We ran HSE06 on tetragonal ZnV₂O₄ and found that its average DOS within approximately ±0.4 eV of the Fermi level is 0.000 states/eV per atom and its largest on-site spin moment is 1.634 Bohr magnetons. Measurements on ZnV2O4 (I41/amd) find an ordered moment of 0.65 μB (for V, 1.8 K, neutron powder diffraction).
We ran r2SCAN on the (11-20) rhombohedral InGa₄AsSb₄ surface in #160 (film thickness 6.5 Å) and found that its average nearest-neighbor distance is 2.609 Å, its geometric slab thickness excluding atomic radii is 5.244 Å and its smallest interatomic separation is 2.421 Å.
When a bismuth substitutional on sulfur in chalcopyrite copper gallium sulfide in #122 (site fraction 1/16) is calculated with PBEsol (remark: doubtful), the substitution energy is 2.74 eV.
When a neutral Cu vacancy (site 3 of 3) in NiCu3Al6 in P3m1 (30-atom cell) is calculated with r2SCAN-L, the average DOS within approximately ±0.4 eV of the Fermi level is 0.247 states/eV per atom.
We ran EAM (force field) on tetragonal Pt₄Co in #87 and found that its average volume per atom is 14.2 Å^3/atom.
We ran HSE06 on the (010) orthorhombic LaCrSe₃ surface in #62 (film thickness 5.9 Å) and found that its EA is 4.71 eV.
When a neutral missing titanium atom in orthorhombic TiClI₂ in #63 (supercell size: 32 atoms, reference: pure elements) is calculated with HSE06+D3(BJ) (remark: doubtful: it includes the strain energy of another functional's geometry), the formation energy is 3.92 eV.
When TiCrN in P4/nmm is calculated with r2SCAN, the unit-cell edge length a is 2.946 Å and the lattice parameter c is 7.106 Å.
We ran rev-vdW-DF2 on an indium substitutional on gold in tetragonal BaAuSn₃ in #107 (site fraction 1/5) (remark: doubtful: it includes the strain energy of another functional's geometry) and found that its substitution energy is 0.91 eV.
We ran HSE06 on a gallium substitutional on niobium in hexagonal lithium niobite in #194 (site fraction 1/8) (remark: doubtful: it includes the strain energy of another functional's geometry) and found that its substitution energy is 5.43 eV.
We ran r2SCAN+SOC on a germanium substitutional on aluminum (site 4 of 7) in monoclinic Ru₂Pt₅AgAl₇ in #8 (site fraction 1/21) (remark: doubtful: it includes the strain energy of another functional's geometry) and found that its substitution energy is 0.70 eV.
When In3GaAlSb5 in Imm2 is calculated with PBEsol (remark: without LO-TO splitting), the top zone-centre optical mode is 307 cm⁻¹.
We ran r2SCAN on the (111) surface of PtCu3 in Pm-3m (6.4 Å film) and found that its surface energy per unit area is 1.61 J m-2.
When a neutral Mg vacancy in Mg2NiAg in Fm-3m (32-atom cell) is calculated with r2SCAN, the average DOS within approximately ±0.4 eV of the Fermi level is 0.437 states/eV per atom.
When the (110) monoclinic InSnI₃ surface in #12 (film thickness 4.3 Å) is calculated with HSE06, the average nearest-neighbor distance is 2.961 Å, the geometric slab thickness excluding atomic radii is 3.802 Å and the smallest interatomic separation is 2.851 Å.
When a neutral S vacancy (site 6 of 6) in Cd7HgS6Te2 in P3m1 (48-atom cell, from the pure elements) is calculated with r2SCAN, the formation energy is 2.36 eV.